Task: estimate the DFT (PBEsol) result for Ga2Sc3N5 in C2/m.
Answer: mean atomic volume 11 Å³/atom

Q: What does DFT (PBE) give for NiLaSi(110) surface in I4_1md (5.9 Å film)?
A: The DOS within ~0.2 eV of EF is 0.831 states/eV per atom.

Task: estimate the DFT (PBEsol) result for a neutral H vacancy in a sheet of Si3H (32-atom cell).
Answer: net μ_spin per cell 1 μ_B and maximum spin magnetic moment on a single atom 0.223 μ_B

Task: estimate the EAM (force field) result for Ni3Al4 in C2/m.
Answer: mean atomic volume 14 Å³/atom

Q: What does HSE06@PBE give for Zn3SeTe2 in P3m1?
A: The calculated maximum gap around the Fermi energy is 1.424 eV and the calculated E_gap (HOMO-LUMO) is 1.424 eV.

Task: estimate the DFT (PBEsol) result for a substitutional As impurity at the Si site (site 3 of 4) in PdPt3Si4 in Pm (1 in 16).
Answer: DOS within ~0.4 eV of EF 0.269 states/eV per atom

Task: estimate the DFT (PBE) result for orthorhombic Sr2Si(010) surface in Pnma (7.7 Å film).
Answer: average nearest-neighbor distance ⟨dNN⟩ 3.059 Å, film thickness measured between the outermost atomic centers 6.510 Å and smallest interatomic separation 2.999 Å

Task: estimate the r2SCAN+D3(BJ) result for Ge2SnSiO8 in P1.
Answer: harmonic mean of the directional hole effective masses 3.711 mₑ

Q: What does DFT (PBEsol) give for a (111) film of NbIr3 (about 9 Å thick, with Ni for the outermost Ir)?
A: The DOS within ~0.2 eV of EF is 0.790 states/eV per atom.

Task: estimate the DFT (PBEsol) result for the (001) surface of TiO2-II in Pbcn (7.3 Å film).
Answer: electron affinity 4.5 eV
As measured, TiO2 (phase not stated) has an electron affinity of 4.1 eV (from conduction band minimum versus vacuum).

Q: What does DFT (PBEsol) give for YKF4(11-20) surface in R-3m (10.1 Å film)?
A: The ionisation energy is 7.7 eV.

Task: estimate the r2SCAN+D3(BJ) result for a neutral S-on-Ga antisite (site 3 of 4) in Ga4TeSe2S in P3m1 (32-atom cell, from the pure elements) (remark: doubtful).
Answer: E_f 2.3 eV

Task: estimate the DFT (PBE) result for BaPb3Ti4O12 in I4mm.
Answer: ρ 6.685 g/cm^3, average nearest-neighbor distance ⟨dNN⟩ 2.006 Å, a 7.733 Å, unit-cell parameter c 9.491 Å, average distance from Pb to its 4 nearest neighbors 2.479 Å and average distance from Ba to its 4 nearest neighbors 2.774 Å

Q: What does HSE06@PBE give for WZnO4 in C2/c?
A: The calculated band-gap energy is 5.1 eV.

Task: estimate the DFT (r2SCAN) result for fcc NiH(110) surface (6.5 Å film).
Answer: DOS within ~0.2 eV of EF 0.608 states/eV per atom

Q: What does DFT (PBE) give for a neutral O vacancy (next to 1 Ti) in TiZrPb2O6 in P4mm (30-atom cell)?
A: The calculated maximum gap around the Fermi energy is 1.349 eV and the calculated E_gap (HOMO-LUMO) is 0.724 eV.

Q: What does vdW-DF-C09 give for TiZrSi4(001) surface in P2/c (4.3 Å film) (remark: doubtful)?
A: The electron work function is 3.5 eV.

Task: estimate the PBE+D3(BJ) result for a substitutional Cl impurity at the Te site (6-fold site) in α-Sb2Te3 (1 in 21) (remark: doubtful).
Answer: ΔE_sub -0.6 eV

Task: estimate the r2SCAN+D4 result for In3AlSb4 in Pm-3m (remark: doubtful).
Answer: DOS within ~0.4 eV of EF 0.517 states/eV per atom

Q: What does LAK give for a neutral Zr vacancy in monoclinic ZrO2 in P2_1/c (24-atom cell)?
A: The net μ_spin per cell is 4 μ_B and the maximum spin magnetic moment on a single atom is 0.721 μ_B.

Q: What does DFT (r2SCAN) give for a neutral O vacancy in alpha-cristobalite SiO2 (24-atom cell)?
A: The average outward movement of the atoms coordinating the defect site is -0.292 Å and the displacement d_max of the most displaced host atom is 0.885 Å.

Q: What does DFT (PBEsol) give for the (100) surface of PdNiSi2 in P21 (9.0 Å film)?
A: The electron work function is 5.0 eV.

Task: estimate the DFT (PBE) result for substitutional P (site 2 of 4) in Si clathrate VIII (4.35% P).
Answer: a 10.09 Å, ⟨dNN⟩ (dopant site, 4-fold coordination) 2.351 Å and atomic volume change ΔΩ/Ω0 -0.881 %

Q: What does MACE-MPA-0 (machine-learned potential) give for neutral Si on the Ni site in NiPtSi in I-4m2 (24-atom cell, from the pure elements)?
A: The E_f is 1.6 eV.

Task: estimate the DFT (PBEsol) result for a substitutional B impurity at the C site in Si7C in P-43m (1 in 4) (remark: doubtful).
Answer: DOS within ~0.4 eV of EF 0.143 states/eV per atom

Q: What does r2SCAN+rVV10 give for rock-salt TaC(110) surface in Fm-3m (9.4 Å film) (remark: doubtful: it includes the strain energy of another functional's geometry)?
A: The surface energy per unit area is 3.7 J m-2.
In the lab, TaC (phase not stated) shows a mean surface energy of 1.29 J/m² (1373 K).

Task: estimate the DFT (LDA) result for hcp Ag(0001) surface (7.0 Å film) (remark: doubtful).
Answer: DOS within ~0.2 eV of EF 0.305 states/eV per atom

Q: What does DFT (LDA) give for NiMnS2(10-10) surface in R-3m (5.8 Å film) (remark: doubtful)?
A: The calculated band-gap energy is 0.0 eV.

Q: What does hybrid DFT (HSE06) give for a thin (001)-oriented layer of RbBr (about 10 Å thick, with Cs for the outermost Rb)?
A: The electron affinity is 1.0 eV.

Task: estimate the DFT (PBE) result for fcc Pt.
Answer: mean atomic volume 16 Å³/atom
Experimentally, it has a volume of 15.08 Å³/atom (diffraction).

Task: estimate the DFT (LDA) result for a sheet of Y2Bi2Se3Te3 in Cm (1 layer) (remark: doubtful).
Answer: ionisation energy 5.1 eV

Q: What does DFT (LDA) give for a thin (10-10)-oriented layer of Ru (about 9 Å thick, with Ni for the outermost Ru)?
A: The DOS within ~0.2 eV of EF is 1.589 states/eV per atom and the maximum spin magnetic moment on a single atom is 0.000 μ_B.